Calculated properties

With MACE-MPA-0 (machine-learned potential), we obtain for BiTaNa$_2$O$_6$ in No. 146 a Voigt–Reuss–Hill shear modulus of 53.42 GPa, a Hill-averaged Young's modulus of 138.6 GPa, a C$_{11}$ of 209.9 GPa, a C$_{12}$ of 60.37 GPa, a C$_{13}$ of 75.09 GPa and a C$_{33}$ of 182.5 GPa.

With PBEsol, we obtain for Cd$_2$MgSe$_2$Te in No. 36 a frequency of the lowest Γ-point optical mode (negative values denote imaginary frequencies) of 25.46 cm-1, an average lattice thermal conductivity at room temperature of 2.952 W m⁻¹ K⁻¹ and an orientation-averaged phonon thermal conductivity at room temperature for isotopically pure material of 3.000 W m⁻¹ K⁻¹.

Calculations on Be$_4$TeO$_3$ in No. 38 with r²SCAN yield an E$_{onset}$ (α = 10 μm⁻¹) of 4.270 eV, a reflectivity at 589 nm of 16.36 %, an index of refraction n for 589 nm light of 2.338, an extinction coefficient at 589 nm of 0.198, an index of refraction n for 193 nm light of 2.468 and an extinction coefficient at 193 nm of 1.411.

Calculations on CoC$_2$N$_2$S$_2$ in No. 12 (2 GPa) with rev-vdW-DF2 yield a highest spin moment of any atom of 0.852 μ_B. Measurements on CoC2N2S2 (C2/m) at ambient pressure find an ordered moment of 3.018 μB (for Co, 1.5 K, powder neutron diffraction).